Task: estimate the r2SCAN+U result for ZnNiF6 (zinc nickel fluoride) in No. 149.
Answer: net magnetization 0.00 Bohr magnetons per atom

Q: What does r²SCAN give for Sn3KSbTe5 in No. 8?
A: The net magnetization is 0.00 Bohr magnetons per atom.

Q: What does HSE06 give for Ra2LaTaO6 (radium lanthanum tantalum oxide) in No. 148?
A: The net magnetization is 0.00 Bohr magnetons per atom.

Q: What does rev-vdW-DF2 give for PbSnI4 (lead tin iodide) in No. 10?
A: The mean atomic volume is 41.6 Å3/atom.

Q: What does r²SCAN give for YTaB4 (yttrium tantalum boride) in No. 65?
A: The width of the spectral range with hyperbolic behavior is 0.00 eV, the chroma is 2, the CIE L* is 72, the CIE a* is -2, the b* is 0.00 and the minimum plasma frequency over polarization directions is 2.32 eV.

Task: estimate the HSE06 result for BaAgBr3 (barium silver bromide) in No. 63.
Answer: calculated lowest direct bandgap 3.86 eV

Task: estimate the r²SCAN result for AgNa2SbS3 in No. 11.
Answer: net magnetization 0.00 Bohr magnetons per atom

Q: What does HSE06 give for potassium tetrabromogallate in No. 88?
A: The calculated VBM–CBM gap is 4.37 eV.

Q: What does HSE06+D3 give for Li2Mg2Se3 (lithium magnesium selenide) in No. 166?
A: The calculated VBM–CBM gap is 3.66 eV.

Task: estimate the r²SCAN result for SrSnN2 (strontium tin nitride) in No. 166.
Answer: calculated VBM–CBM gap 1.50 eV

Q: What does HSE06 give for LaZn3N3 (lanthanum zinc nitride) in No. 176?
A: The calculated lowest direct bandgap is 1.73 eV, the mass per unit volume is 6.02 g/cm3 and the energy above the convex hull of competing phases is 1 meV per atom.

Q: What does r2SCAN with the coupling to phonons give for the La-Dy-Al compound La5DyAl2 in No. 11?
A: The Sommerfeld constant γ from r2SCAN is 32.22 mJ/(mol K²).

Task: estimate the PBEsol result for Ag2Na2Br3Cl in No. 123 (remark: without LO-TO splitting).
Answer: highest phonon wavenumber at q = 0 (without LO–TO splitting) 202 cm-1

Q: What does PBEsol give for the Ba-Rh-Pd compound Ba2Rh3Pd in No. 166 (wavelength: 633, thickness: 10)?
A: The chroma is 8, the integrated solar absorptance A_sol of an optically flat surface is 42 %, the luminous transmittance in daylight (10 nm film) is 29 %, the width of the spectral range with hyperbolic behavior is 0.00 eV, the reflectance difference between polarizations at 633 nm is 0 points and the ⟨σ_abs⟩/V over the 400–700 nm band for a small sphere in H₂O is 16.0 μm² per μm³.

Q: What does PBEsol give for Tl2Pd5Se6 (thallium palladium selenide) in No. 166?
A: The net magnetization is 0.00 Bohr magnetons per atom.

Q: What does PBEsol give for the Sr-In-Sn compound SrIn3Sn in No. 107?
A: The heat of formation is -0.28 eV per atom.

Task: estimate the HSE06 result for SnHfSrBaO6 in No. 216.
Answer: calculated lowest direct bandgap 5.87 eV, mass per unit volume 7.36 g/cm3 and energy above the convex hull of competing phases 19 meV per atom

Q: What does r²SCAN give for the Sr-Ga compound SrGa in No. 221?
A: The mass per unit volume is 4.42 g/cm3, the energy above the convex hull of competing phases is 106 meV per atom, the crystal binding energy relative to isolated atoms is 2.71 eV per atom and the Fermi-level density of states is 0.13 per eV per atom.

Q: What does r2SCAN+rVV10, for one domain at 0 K give for CaBa2I3Cl3 in No. 157?
A: The absolute value of the piezoelectric charge constant d33 along the c axis is 6.7 pC/N.

Task: estimate the anisotropic Eliashberg theory in PBEsol result for L21 InCu2La.
Answer: anisotropic Eliashberg Tc 0.6 K

Q: What does r2SCAN+U give for ZnFe6O7 in P-6?
A: The net magnetization is 0.00 Bohr magnetons per atom.

Task: estimate the r²SCAN result for the Li-Ir-Zn compound LiIr2Zn in No. 187.
Answer: net magnetization 0.00 Bohr magnetons per atom

Task: estimate the r²SCAN result for the Ra-Ba-Au compound Ra2BaAu2 in No. 127.
Answer: net magnetization 0.00 Bohr magnetons per atom

Measurements on CsIO3 (phase not stated) find a density of 4.934 g/cm³ (293 K).
Q: What does r²SCAN give for caesium iodate in No. 160?
A: The mass per unit volume is 4.96 g/cm3, the energy above the convex hull of competing phases is -84 meV per atom and the crystal binding energy relative to isolated atoms is 3.11 eV per atom.

Measurements on Li2CuP (P63/mmc) find a volume of 13.67 Å³/atom (150 K, diffraction).
Task: estimate the r²SCAN result for Li2CuP (lithium copper phosphide) in No. 194.
Answer: mean atomic volume 13.4 Å3/atom

Task: estimate the r²SCAN result for Ag2AlIO6 in R3.
Answer: highest Γ-point phonon frequency without LO–TO splitting 680 cm-1, ν (strongest IR line) 533 cm-1, fraction of the total IR intensity in the strongest line 46 %, integrated intensity of the strongest infrared band 2531 km/mol per formula unit and volume-normalised total infrared band strength 43.35 km/mol per Å³

Q: What does r²SCAN give for lead(II) tellurite in No. 160?
A: The calculated lowest direct bandgap is 2.00 eV.

Task: estimate the an optimally tuned hybrid (PBE-based) result for wurtzite beryllium sulphide in No. 186.
Answer: calculated direct–fundamental bandgap difference (optimally tuned hybrid functional) 1.67 eV, tuned amount of Fock exchange in the short range 35.1 % and second central moment of the Wannier function used in the tuning procedure 1.89 Å²

Task: estimate the r2SCAN, of the electrons alone, at long wavelengths result for KSbF6 in R-3.
Answer: linear birefringence 0.014 and refractive index 1.436

Q: What does r²SCAN give for Li3CaTaO5 (lithium calcium tantalum oxide) in No. 8?
A: The mean atomic volume is 11.1 Å3/atom.

Task: estimate the r²SCAN result for AgAu3O6 (silver gold oxide) in No. 1.
Answer: mean atomic volume 13.1 Å3/atom

Task: estimate the HSE06 result for ScSr2AsS2 in No. 139.
Answer: net magnetization 0.00 Bohr magnetons per atom